Computed values

[HSE06] antifluorite Rb2O (space group Fm-3m) (remark: doubtful: it includes the strain energy of another functional's geometry): formation energy per atom = -0.88 eV per atom [lab value: formation enthalpy -339 kJ/mol (298 K, Kubaschewski thermochemical tables)]
[LDA] HfRuNiAl (space group F-43m): formation energy per atom = -0.67 eV per atom
[HSE06] GaNaGeSe2S2 (space group C2): formation energy per atom = -0.74 eV per atom
[PBEsol] Sn2Au4Sr3Ba (space group C2): formation energy per atom = -0.74 eV per atom
[r2SCAN] Sn3WS6Te2 (space group P3m1) (remark: doubtful: it includes the strain energy of another functional's geometry): formation energy per atom = -0.18 eV per atom
[HSE06] GaB3P2Sb2 (space group Cmm2) (remark: doubtful: it includes the strain energy of another functional's geometry): formation energy per atom = 0.15 eV per atom
[LDA] ordered Ge0.5Sn0.5S (space group C2/m): formation energy per atom = -0.40 eV per atom
[r2SCAN] Al4RuCuCo6 (space group I4mm) (remark: doubtful: it relaxed to a cell whose proportions differ from the given one's by over 8%): formation energy per atom = -0.25 eV per atom
[r2SCAN] NaC2S2 (space group C2/m): formation energy per atom = -0.17 eV per atom
[HSE06] SnInAu (space group F-43m) (remark: doubtful: it includes the strain energy of another functional's geometry): formation energy per atom = -0.18 eV per atom
[r2SCAN] Ga3NiSc3Ge2 (space group P-62m): formation energy per atom = -0.73 eV per atom
[HSE06] Ni2CoScB2 (space group Cccm): formation energy per atom = -0.43 eV per atom
[BEEF-vdW] RbP3 (space group I4/mcm): formation energy per atom = 0.00 eV per atom
[LDA] AlRu3NbTi (space group Amm2) (remark: doubtful: it includes the strain energy of another functional's geometry): formation energy per atom = -0.62 eV per atom
[HSE06] VTi3Zr2C6 (space group P4/mmm): formation energy per atom = -0.83 eV per atom
[vdW-DF3-opt1] TiTa2Nb3C3 (space group R3): formation energy per atom = -0.61 eV per atom